Calculated properties

| Formula | Symmetry | System | Functional | Computed band gap Eg [eV] | experiment |
|---|---|---|---|---|---|
| ordered Ge₀.₅Si₀.₅O₂ | I4₁md | +2% strain applied along the [110] axis | HSE06 | 5.24 | - |
| Al2 C1 O1 | R3̄m | (101̄0) plane strained biaxially by +2.25%, remaining dimensions unchanged | PBE0 | 2.18 | - |
| SrO2 | C2/c | at 5 GPa | DD-RSH-CAM | 6.64 | - |
| ordered Zr₀.₇₅Ti₀.₂₅O₂ | P4̄3m | (001) plane strained biaxially by +1.6% | HSEsol | 4.99 | - |
| BaIn2O4 | I41/amd | - | HISS+SOC | 3.92 | BaIn2O4 (monoclinic, P21/c): band gap = 2.8 eV (powder, diffuse reflectance) |
| ScIn2AlN4 | R3m | +1% biaxial strain in the (0001) plane | GW (G0W0 from PBEsol) | 2.38 | - |
| Be1 S2 Zn1 | P4̄m2 | (001) plane strained biaxially by -3% | WC | 2.65 | - |
| In1 S1 | Pnnm | (100) plane strained biaxially by -2.4% | r2SCAN | 2.13 | unstrained In1 S1 (orthorhombic, Pnnm): band gap = 2.07 eV (4.2 K) |
| Al1 As1 Ga3 N3 | P3m1 | - | mTASK | 0.00 | - |
| SnSi7 | P-4m2 | +2.4% biaxial strain in the (001) plane, other dimensions held | HSE06 | 0.87 | - |
| InAlTe3 | R32 | - | TASK | 0.23 | - |
| LiRhPdZn | F-43m | - | r2SCAN | 0.00 | - |